First-principles data

(100) CrRu2 surface (space group Pnma), thickness t = 7.7 Å by DFT (PBEsol) -> calculated VBM–CBM gap 0.00 eV
MoW5Fe2S8 (space group P1) by hybrid DFT (HSE06) (remark: doubtful: the cells may be in different spin or electronic states, so their differences needn't come from the stated change) -> calculated VBM–CBM gap 0.81 eV
NiAl4 (space group I4/mmm) by PBEsol+DMFT -> calculated VBM–CBM gap 0.00 eV
GeHfN2O (space group Cc) by hybrid DFT (HSE06) -> calculated VBM–CBM gap 4.82 eV
(001) tin dioxide surface (space group Pnma), thickness t = 16.9 Å by hybrid DFT (HSE06) -> calculated VBM–CBM gap 3.10 eV; vs measured: bulk SnO2 (P42/mnm): band gap 3.3 eV (powder, diffuse-reflectance absorption edge)
(110) AgGaSc2 surface (space group P4/mmm), thickness t = 11.7 Å by hybrid DFT (HSE06) -> calculated VBM–CBM gap 0.00 eV
RuTa2 (space group I4/mmm) by hybrid DFT (HSE06) -> calculated VBM–CBM gap 0.00 eV
Ti5Se4 (space group I4/m), (001) surface, 3.4 Å film by DFT (PBEsol) (remark: doubtful: the gap is so narrow that the bands may be crossed or inverted) -> calculated VBM–CBM gap 0.13 eV
Zr2ZnAl, (100) film, about 11 Å thick ({110} on the underlying tetragonal axes), with Ga for the outermost Al by HSE12s -> calculated VBM–CBM gap 0.00 eV
(110) ordered Mg0.5Hg0.5Se surface (space group I-42d), thickness t = 4.2 Å by HSE12 -> calculated VBM–CBM gap 3.11 eV
(10-11) GeSi5 surface (space group R32), H-terminated 11.1 Å slab by TASK -> calculated VBM–CBM gap 1.76 eV
Al2CaRh2 (space group P4/mbm) by hybrid DFT (HSE06) -> calculated VBM–CBM gap 0.00 eV
ordered Cd0.4Hg0.6S0.2Te0.8 (space group Cm) by MS-PBEl -> calculated VBM–CBM gap 0.00 eV
CdO3Sr2 (space group P-3m1) by sX-LDA -> calculated VBM–CBM gap 3.43 eV
GeRuTa (space group P-6m2) by PBEsol+DMFT -> calculated VBM–CBM gap 0.00 eV
(010) ordered Sc0.25In0.5Ga0.25N surface (space group Cm), thickness t = 8.0 Å by DFT (PBEsol) -> calculated VBM–CBM gap 0.00 eV
zinc-blende MnSe (space group F-43m) by HSE03 -> calculated VBM–CBM gap 1.43 eV; vs measured: MnSe (F-43m): band gap 3.4 eV (film)
CaYAuGe (space group F-43m), (110) surface, 5.0 Å film by TASK -> calculated VBM–CBM gap 0.89 eV
LaTaSi3 (space group P63/mmc) by HSEsol+SOC -> calculated VBM–CBM gap 0.00 eV
(101) La4Sc surface (space group I4/mmm), thickness t = 10.7 Å by DFT (LDA) -> calculated VBM–CBM gap 0.00 eV
TiV5, (110) film, film thickness ~14 Å, {211}-oriented with respect to the parent cubic axes, Nb in place of the outermost V by DFT (PBEsol) -> calculated VBM–CBM gap 0.00 eV
(010) ordered In0.2Al0.8P0.8As0.2 surface (space group Imm2), thickness t = 7.9 Å by HSEsol+SOC -> calculated VBM–CBM gap 1.45 eV
Cu5Pd3Sn3 (space group Cm) by hybrid DFT (HSE06) -> calculated VBM–CBM gap 0.00 eV
(110) Ag4Au4Pt surface (space group I4/mmm), thickness t = 12.1 Å by r2SCAN+D3(BJ)-ATM -> calculated VBM–CBM gap 0.00 eV
(010) AgIn2SbTe2 surface (space group Cmc21), thickness t = 11.8 Å by HISS -> calculated VBM–CBM gap 1.48 eV
AlFe2 (space group I4/mmm) by hybrid DFT (HSE06) -> calculated VBM–CBM gap 0.00 eV
BaPt2Al2 (space group P4/nmm), (100) surface, 11.1 Å film by HSE03+SOC -> calculated VBM–CBM gap 0.00 eV
(001) Ge2Hf3Ni surface (space group Pnma), thickness t = 10.2 Å by HISS -> calculated VBM–CBM gap 0.00 eV
(100) AsCaLi surface (space group P4/nmm), thickness t = 10.5 Å by HISS -> calculated VBM–CBM gap 1.53 eV
Ba4SrZn5 (space group P4/mmm), (110) surface, 11.2 Å film by DFT (r2SCAN) -> calculated VBM–CBM gap 0.00 eV
CoSn, (10-10) film, t ≈ 10 Å, outermost Sn atoms replaced with Si by hybrid DFT (HSE06) -> calculated VBM–CBM gap 0.00 eV
BiO2Zr2 (space group I4/mmm) by DFT (LDA) -> calculated VBM–CBM gap 0.00 eV